Simulation summary

Ba₄Hg₂AsP₃ in P1, No. 1, ordered Cm structure with 44% unlike-atom pairs by GGA-PBEsol (remark: doubtful: it relaxed to a cell whose proportions differ from the given one's by over 8%) -> V/N 30 A^3/atom
Hf₂ZrVN₄ in Pmmm, No. 47, at p = 3 GPa by r²SCAN -> total magnetic moment per atom 0.3 Bohr magnetons per atom
NbAu₆Ag in C2/m, No. 12 by GGA-PBEsol -> E_f -0.1 eV atom⁻¹
Sc₂Au₄Cd₃ in P3̄m1, No. 164 by r²SCAN -> E_f -0.5 eV atom⁻¹
Na₃SbS₄ in I4̄3m, No. 217 by SevenNet-l3i5+D3(BJ) (machine-learned potential) -> V/N 22 A^3/atom; vs experimental value: Na3SbS4 (P-421c): volume = 23.39 Å³/atom (diffraction)
CaRuPb₂O₆ in R3̄, No. 148, ordered R3̄ structure with 50% unlike-atom pairs by HISS -> highest spin moment of any atom 1.884 μ_B
Au₇Ni₂ in P3̄1m, No. 162, uniaxial [11̄00] strain of -0.5% by r2SCAN+rVV10+SOC -> average DOS within approximately ±0.2 eV of the Fermi level 0.600 states/eV per atom
Sc₃Au₂Zn₂Ge₂ in Cm, No. 8 by GGA-PBEsol -> average DOS within approximately ±0.2 eV of the Fermi level 0.582 states/eV per atom, Hill shear modulus 47.41 GPa, VRH Young's modulus 123.3 GPa, Poisson's ratio (Voigt–Reuss–Hill average) 0.301, aggregate compressional wave velocity VP 4.426 km s⁻¹, isotropic aggregate VS 2.362 km s⁻¹